First-principles data

Task: estimate the DFT (LDA) result for Sb2Te3 (I41md).
Answer: lowest zone-centre optic mode frequency (negative when imaginary) -50.26 cm^-1

Task: estimate the DFT (LDA) result for YSbO₃ (R3m, rhombohedral).
Answer: V/N 17 Å^3/atom

Task: estimate the DFT-PBEsol result for scandium indium gallium oxide (Sc₂InGaO₆) (P3̄m1, trigonal) (-1% [0001] uniaxial strain) (remark: without LO-TO splitting).
Answer: top zone-centre optical mode 647 cm^-1

Q: What does DFT (LDA) give for YBr₂Cl (P1, triclinic)?
A: The heat of formation is -2.4 eV/atom.

Q: What does DFT-PBEsol give for CoPdNi2N (P4/mmm)?
A: The elastic tensor component C13 is 162.4 GPa, the elastic tensor component C33 is 408.3 GPa, the elastic tensor component C44 is 82.12 GPa, the largest single-site spin moment (m_max) is 1.530 μ_B, the polycrystalline Poisson's ratio ν (Hill average) is 0.332 and the polycrystalline longitudinal elastic wave velocity v_l is 6.194 km/s.

Q: What does DFT-PBEsol give for Sr₃SiO (Imma, orthorhombic)?
A: The G_VRH is 23.03 GPa, the Young's modulus E in the Hill approximation is 60.08 GPa, the polycrystalline Poisson's ratio ν (Hill average) is 0.304, the polycrystalline longitudinal elastic wave velocity v_l is 4.465 km/s, the shear sound speed (polycrystalline) is 2.368 km/s and the Debye characteristic temperature from elastic data is 270.1 K.

Task: estimate the rVV10 result for TaF4 (I4/mmm) (remark: doubtful: it relaxed to a cell whose proportions differ from the given one's by over 8%).
Answer: calculated band gap 0.0 eV

Measurements on CuInS2 (I-42d) find a volume of 21.04 Å³/atom (diffraction).
Q: What does DFT-r2SCAN give for CuAu-ordered copper indium sulfide?
A: The V/N is 21 Å^3/atom.

Q: What does HISS give for D022 VPd₃ (-2% equibiaxial strain in (001)) (remark: doubtful)?
A: The energy relative to the unstrained structure is 7.597 meV per atom and the average in-plane stress (σ_xx + σ_yy)/2 (tensile > 0) is -3.698 GPa.

Task: estimate the DFT-PBEsol result for calcium cadmium zinc selenide (CaCd₂ZnSe₄) (R3m, rhombohedral) (at 1 GPa).
Answer: calculated band gap 0.8 eV

Task: estimate the DFT-HSE06 result for niobium copper germanide (Nb₂CuGe) (P4/mmm, tetragonal) (remark: without LO-TO splitting).
Answer: top zone-centre optical mode 275 cm^-1

Task: estimate the PET-OMAD-S (machine-learned potential) result for silver bismuth sulfide (Ag₃BiS₄) (I4̄2m, tetragonal).
Answer: heat of formation 0.0 eV/atom